GGA-PBE predicts that FeCoPd2 (space group F-43m) has a magnetic moment of 1.35 μB/atom.

rSCAN gives roaldite (Fe4N) (FM spin arrangement) a magnetic moment of 2.16 μB/atom. In the lab, Fe4N (Pm-3m) shows a saturation moment per atom of 1.8 μB.

r²SCAN gives Cs3Cr2O2F7 (space group C2/c) a magnetic moment of 0.29 μB/atom.

GGA-PBE predicts that TaMoIn6 (space group P4/mmm, No. 123) (+0.5% isotropic strain within the (100) plane) has a magnetic moment of 0.12 μB/atom.

PBE+U predicts that CaCoV3O10 (space group P-1, No. 2) has a magnetic moment of 0.00 μB/atom.

PBEsol+U predicts that HFeO2 (space group P-1) has a magnetic moment of 0.00 μB/atom.

LDA+U predicts that AlVO2Se2 (space group P-6m2, No. 187) (6 GPa) has a magnetic moment of 0.15 μB/atom.

GGA-PBE predicts that NiAs-type MnSb has a magnetic moment of 1.58 μB/atom. Measurements on MnSb (P63/mmc) find a saturation moment per atom of 1.75 μB.

DFT-LDA gives ScBi2FeO6 (space group R3) (remark: not the ground state) a magnetic moment of 0.50 μB/atom.

GGA-PBE predicts that Co2AgCu2 (space group R-3m) (+2.4% biaxial strain in the (0001) plane, other dimensions held) has a magnetic moment of 0.68 μB/atom.

r²SCAN predicts that NbCrN2 (space group P4/mmm, No. 123) (uniaxial [100] strain of -3%) has a magnetic moment of 0.63 μB/atom.

optB86b-vdW gives a 2D sheet of VNbS4 (+4% in-plane biaxial strain) a magnetic moment of 0.24 μB/atom.

r²SCAN gives WCr3O8 (space group Pm, No. 6) a magnetic moment of 0.64 μB/atom.

PBE+U gives LaMnSO6 (space group C2/c, No. 15) a magnetic moment of 0.44 μB/atom.

GGA-PBE gives ScFe4Al4Sn4 (space group Fmm2, No. 42) a magnetic moment of 0.00 μB/atom.

GGA-PBEsol predicts that Ni3Fe (space group P2/m, No. 10) has a magnetic moment of 1.11 μB/atom. In the lab, Ni3Fe (Pm-3m) shows a saturation moment per atom of 1.183 μB (magnetic induction).

GGA-PBE predicts that CoNi2Cu3 (space group Pmmm) (-2% uniaxial strain along [010]) has a magnetic moment of 0.45 μB/atom.

GGA-PBE predicts that A15 V3Ga (space group Pm-3n) (+2% biaxial strain in the (001) plane, other dimensions held) (remark: doubtful) has a magnetic moment of 0.10 μB/atom.

DFT-LDA predicts that H2NiSO5 (space group C2/c) (+2% uniaxial strain along [001], other dimensions held) has a magnetic moment of 0.22 μB/atom.

GGA-PBE predicts that Mn6RuPtN2 (space group P4/mmm, No. 123) (-2% isotropic strain within the (110) plane) (remark: doubtful) has a magnetic moment of 1.19 μB/atom.

r²SCAN gives LiNi3O2F6 (space group P21/c) a magnetic moment of 0.58 μB/atom.

PBE+D3(BJ) predicts that β-TiBr3 (+3.6% biaxial strain in (0001), no Poisson relaxation) has a magnetic moment of 0.06 μB/atom.

GGA-PBE predicts that C15 NbCo2 (+3% biaxial strain in (001), no Poisson relaxation) has a magnetic moment of 0.24 μB/atom.

r²SCAN gives FeCr3O7 (space group R-3, No. 148) a magnetic moment of 0.18 μB/atom.

r2SCAN+rVV10 predicts that R-phase BiFeO3 has a magnetic moment of 0.00 μB/atom. Experiment gives BiFeO3 (perovskite) a saturation moment per atom of 0.01 μB (in a saturating field, 5 K, weak ferromagnetism of canted antiferromagnet, epitaxial film, SQUID magnetometry).

rev-vdW-DF2 gives CoGeH3 (space group Cmcm, No. 63) (constrained to the CoSnH3 lattice) (remark: doubtful) a magnetic moment of 0.00 μB/atom.

GGA-PBE gives K2Mn5Sn3 (space group I4/mmm, No. 139) a magnetic moment of 1.17 μB/atom.

PBE+D3(BJ) predicts that WMo2ReS8 (space group P3m1, No. 156) has a magnetic moment of 0.02 μB/atom.

GGA-PBE gives RbKVSb (space group Pbcm, No. 57) a magnetic moment of 0.00 μB/atom.

GGA-PBE gives Co3Cu (space group C2/m, No. 12) a magnetic moment of 1.24 μB/atom.

r²SCAN predicts that VSnS4 (space group P3m1, No. 156) (FM spin arrangement) has a magnetic moment of 0.17 μB/atom.

HSE predicts that a 2D sheet of HfVSe2Te2 (+2% uniaxial strain along the shortest lattice vector) has a magnetic moment of 0.30 μB/atom.